DFT results

[PBEsol] Sc3As2S in Immm: net spin moment = 0.00 μ_B/atom
[r²SCAN] Na4MnO4 in P-1, (011) surface: r2SCAN E_ads(H2, molecular) = -0.13 eV
[r2SCAN+rVV10] Sr4Nb5O15 in C2/m, (40-1) facet: γ_surf = 1.37 J m⁻²
[r²SCAN] LaCoGe in P4/nmm: elongation of the equilibrium crystal shape = 1, flatness of the equilibrium crystal shape = 2.35, Wulff-shape surface energy Σγ_hkl A_hkl/ΣA_hkl = 0.754 J m⁻², E_form (5 nm NP) = -0.446 eV atom⁻¹
[r²SCAN] SmNiSi3 in Cmmm: formation energy from the elements = -0.70 eV atom⁻¹
[rev-vdW-DF2] TaHSe in R-3m: net spin moment = 0.00 μ_B/atom
[HSE06 (on a learned potential's structures, which DFT didn't relax again where its forces were small, with any size correction from that potential's own relaxations, and in HSE06's lattice)] orthorhombic perovskite SrZrO3 in Pnma: HSE06 migration barrier of interstitial Cu along the lowest-energy path = 0.745 eV
[HSE06+D3] ZnInAsTe in R3m: formation energy from the elements = -0.39 eV atom⁻¹
[RPBE] Ti4C3N in Pm-3m, (100) facet (remark: on the Ti2CN side of (100), O next to Ti, H to C): dissociative chemisorption energy of H2O with fragments on neighbouring sites at the RPBE level = -0.26 eV
[r²SCAN] Ca2Pt2Pb in C2/c: ρ = 9.72 g/cm³, decomposition energy (negative if stable) = -20 meV per atom, E_coh per atom = 4.57 eV atom⁻¹, D(EF) = 0.54 per eV per atom
[r²SCAN] ScMgIr2 in P4/mmm: *NH3 adsorption energy ΔE from r2SCAN = -0.98 eV
[r²SCAN] V6GaSn in Pm-3, (111) facet: electron work function = 3.91 eV
[r2SCAN+rVV10] SrAuGa in Imm2, (112) facet: γ_surf = 0.99 J m⁻²
[r²SCAN] LaAg4Ga2 in Cmmm, interstitial N: interstitial nitrogen binding energy = 0.06 eV, lattice volume expansion due to a single nitrogen interstitial = 11.0 Å³, change in total magnetization of the cell upon insertion of one N atom = 0.00 μB
[r²SCAN] Sc8ZrN6 in R-3: formation energy from the elements = -1.73 eV atom⁻¹
[HSE06] CdGeP2 chalcopyrite: calculated minimum direct energy gap = 1.67 eV [measured: band gap = 1.8 eV (77 K, direct, E parallel c, photoluminescence)]
[HSE06] SnTaO3 in C2: calculated E_gap = 0.06 eV
[LDA] Ti3ON in R3c: formation energy from the elements = -2.14 eV atom⁻¹
[HSE06 with spin-orbit coupling] MgHg2CdTe4 in I-42m: calculated E_gap = 0.82 eV
[r²SCAN] CrCo in P4/mmm (remark: the magnetic order is undecided): net spin moment = 0.00 μ_B/atom
[PBEsol, at the ground state's structure] TlLaP2S6 in P21/c: estimated EC − E_5d(Ce³⁺) = 0.36 eV
[r²SCAN] HfPtZn2 in Cmcm, (110) surface: electron work function = 3.78 eV
[r²SCAN] Ta4Nb4Ru in I4/mmm, (210) surface: electron work function = 4.00 eV
[r²SCAN] Au9Ge2O8(NO3) in P1, (01-1) facet: γ_surf = 0.27 J m⁻²
[r²SCAN] Y3ZrO6 in P21/m: cell volume per atom = 13.2 Å^3/atom
[r2SCAN+rVV10] diamond-cubic Ge in Fd-3m: cell volume per atom = 22.6 Å^3/atom [measured: volume = 22.63 Å³/atom (diffraction)]
[r2SCAN+rVV10] Hg3BeTe4 in I-42m, (101) facet: γ_surf = 0.38 J m⁻²
[r²SCAN] PrPd3Zn2 in P6/mmm: cell volume per atom = 17.8 Å^3/atom
[r²SCAN] Ti3SnO8 in P2/m: ε_elec from r2SCAN = 6.06
[r²SCAN] NaGaO2 in Pna21: single-particle level of the hole polaron measured from the VBM = 1.86 eV, self-trapping energy of the hole polaron = 0.68 eV
[r2SCAN+rVV10] TiV2Mo in Immm: cell volume per atom = 14.7 Å^3/atom
[HSE06] Sc6WO12 in R-3: calculated minimum direct energy gap = 4.83 eV, calculated band gap with SOC = 4.61 eV